DFT results

Formula & Space group & System & Functional & Remark & Result & expt. \\
\hline
Ga2Al5P7 & R3m & +2% uniaxial strain along [11-20] & r2SCAN meta-GGA & - & electron effective mass 0.36 m_0 & - \\
orthorhombic silver(I) dicyanamide (AgC$_{2}$N$_{3}$) & Pnma & 6 GPa & r2SCAN meta-GGA & - & electron effective mass 0.71 m_0 & - \\
triclinic C$_{9}$H$_{4}$Cl$_{3}$IO & P$\bar{1}$ & 1.5 GPa & N12 & doubtful & electron effective mass 2.46 m_0 & - \\
orthorhombic calcium vanadium sulfide (CaVS$_{3}$) & Cmc2$_{1}$ & - & SevenNet-0 (machine-learned potential) & without LO-TO splitting & highest phonon wavenumber at q = 0 (without LO–TO splitting) 397 cm⁻¹ & - \\
VSnS3Se & Ima2 & -2% biaxial strain in the (001) plane & DFT (PBEsol) & - & theoretical bandgap 0.00 eV & - \\
triclinic nitrogen(IV) oxide (NO$_{2}$) & P$\bar{1}$ & 6 GPa & HSE06+D3 & - & theoretical bandgap 3.80 eV & - \\
triclinic C$_{2}$H$_{6}$N$_{10}$O$_{2}$ & P$\bar{1}$ & - & HSE06+D3 & - & unit-cell parameter a 4.711 Å; unit-cell edge length b 6.027 Å; c lattice constant 6.803 Å; density ρ 1.855 g cm⁻³; average distance from each atom to its closest neighbor 1.208 Å & a = 4.75, b = 5.893, c = 6.704 Å (single crystal, 153.15 K, single-crystal X-ray diffraction, on the paper's own axes) \\
MgAg2SnSe4 & I-42m & - & PET-OMat-S (machine-learned potential) & - & lowest ω$_{opt}$(Γ) (< 0 if imaginary) 28.06 cm⁻¹ & - \\
tetragonal V-Mn-Ir compound V$_{4}$MnIr$_{5}$ & P4/mmm & - & DFT-LDA & doubtful: it includes the strain energy of another functional's geometry & ΔH$_{f}$ -0.41 eV per atom & - \\
VW3Se5Te3 & P3m1 & - & r²SCAN+rVV10 & - & volume 22.7 A^3/atom & - \\
monoclinic C$_{6}$H$_{5}$N$_{3}$OS & P2$_{1}$ & - & rVV10 & - & theoretical E$_{g}$ (direct) 2.453 eV & - \\
monoclinic Cu-Ag compound CuAg & P2$_{1}$/m & - & r2SCAN meta-GGA & - & lowest ω$_{opt}$(Γ) (< 0 if imaginary) 73.38 cm⁻¹ & - \\
tetragonal C$_{2}$HgN$_{2}$ & I$\bar{4}$2d & 2 GPa & mBJ & - & hole effective mass m$_{h}$* harmonically averaged over directions 2.304 m_0 & - \\
Mg2SnSiN4 & I-42m & at 1.5 GPa & EV93 & - & electron effective mass 0.26 m_0 & - \\
trigonal CaMgTeSO$_{8}$ & P3m1 & - & DD-r²SCANH & - & theoretical E$_{g}$ (direct) 6.827 eV & - \\
hexagonal Ta-Sn compound TaSn & P6$_{3}$/mmc & - & DFT-LDA & doubtful & ⟨v$_{F}$⟩ 2.835 10⁵ m/s & - \\